Q: What does r2SCAN give for Mn4RuGa5 (space group P4/m)?
A: The magnetization M is 0.00 μB per atom.

Task: estimate the Boltzmann equation in PET-MAD, on a structure that the potential relaxed and DFT didn't result for Ba5(BO3)3(CN) (space group C222_1) (temperature: 300).
Answer: average phonon broadening relative to mode frequency at room temperature from the BTE with a machine-learning force field 35.53 %

Task: estimate the r²SCAN+DMFT at 600 K with a fixed double counting result for Co3Ge2 (space group Pmma) (remark: with mostly assumed scattering).
Answer: κ_e(600 K) from paramagnetic DMFT 21.2 W/m-K

Experimentally, RuGe (P213) has a band gap of 0.15 eV (B20 cubic, ceramic, electrical resistivity).
Q: What does HSE06 give for B20 RuGe?
A: The theoretical energy gap is 0.61 eV.

Q: What does r2SCAN give for Pb4As3 (space group R-3m)?
A: The rms Fermi velocity is 7.57 10⁵ m/s, the a-axis plasma energy ħω_p is 4.59 eV, the b-axis plasma frequency is 4.59 eV and the c-axis plasma frequency is 3.41 eV.

Task: estimate the HSE06 result for NbCoSn (space group F-43m).
Answer: theoretical smallest valence-to-conduction band separation at the same k-point 1.68 eV

Task: estimate the r²SCAN+rVV10 result for the (100) surface of Mo2SBr2 (space group Cmcm).
Answer: surface formation energy 0.13 J/m2

Task: estimate the r2SCAN result for MnPd4 (space group I4/m).
Answer: magnetization M 0.00 μB per atom

Task: estimate the r2SCAN result for ordered AgCd0.5Zn0.5 (space group P4/mmm).
Answer: heat of formation -0.05 eV atom⁻¹

Q: What does r2SCAN give for Sr4Pd3Hg (space group Pmm2)?
A: The atomic volume is 28.8 Å^3/atom.

Q: What does r²SCAN+rVV10 give for a (100)-oriented surface of Th2Rh2Hg (space group P4/mbm)?
A: The workfunction is 3.85 eV.

Task: estimate the r2SCAN result for a (201)-oriented surface of brannerite-type zinc metavanadate (space group C2/m).
Answer: valence band maximum below the vacuum level 8.52 eV

Task: estimate the r2SCAN result for Cu2ZnSnSe2S2 (space group Fmm2).
Answer: theoretical smallest valence-to-conduction band separation at the same k-point 0.14 eV

Q: What does r²SCAN+rVV10 give for MgHg2Cd2Te5 (space group I-4m2)?
A: The modulus of rigidity is 13 GPa and the E-modulus is 36 GPa.

Q: What does r2SCAN give for zinc hexafluorostannate (ZnSnF6) (space group R-3)?
A: The phononic thermal conductivity κ_ph parallel to the crystallographic a axis at room temperature from the BTE at the r2SCAN level is 4.46 W/m-K, the phonon thermal conductivity along b at room temperature from r²SCAN Boltzmann transport calculations is 4.46 W/m-K, the κ_L,c(300 K) from DFT (r2SCAN) + phonon BTE is 6.62 W/m-K, the Λ_50 at room temperature (phonon BTE, r2SCAN) is 15.1 nm, the directionally averaged lattice thermal conductivity κ_l at room temperature for a monoisotopic composition (Peierls–Boltzmann equation, r2SCAN) is 5.21 W/m-K and the four-phonon scattering fraction for heat-carrying modes at room temperature from the Boltzmann transport equation with r2SCAN is 12.2 %.

Task: estimate the Boltzmann equation in r²SCAN result for La2GeH2 (space group P-3m1) (temperature: 300).
Answer: mean relative phonon linewidth at room temperature (BTE, r2SCAN) 3.34 % and wave-like tunneling fraction of the lattice thermal conductivity at room temperature from the Boltzmann transport equation with r2SCAN 1.29 %